DFT results

Crystal & Symmetry & experiment & Theory & Volume per atom [Å^3/atom] \\
\hline
skutterudite iridium triphosphide & - & - & DFT-r2SCAN & 16.3 \\
AlNb₃N₄ & Pm3̄m, cubic & - & DFT-r2SCAN & 10.4 \\
Li₄CrCl₆F & F4̄3m, cubic & - & r²SCAN+U & 21.2 \\
samarium scandate & Pnma, orthorhombic & volume = 12.70 Å³/atom (diffraction) & DFT-r2SCAN & 12.7 \\
Ni₂GaO₄ & Fd3̄m, cubic & - & DFT-r2SCAN & 9.8 \\
D019 Fe3Sn & P63/mmc & volume = 13.98 Å³/atom (diffraction) & r²SCAN+rVV10 & 14.0 \\
PbMg₂O₄ & Imma, orthorhombic & - & DFT-r2SCAN & 12.3 \\
ThNbC₂ & Pnma, orthorhombic & - & r²SCAN+rVV10 & 15.0 \\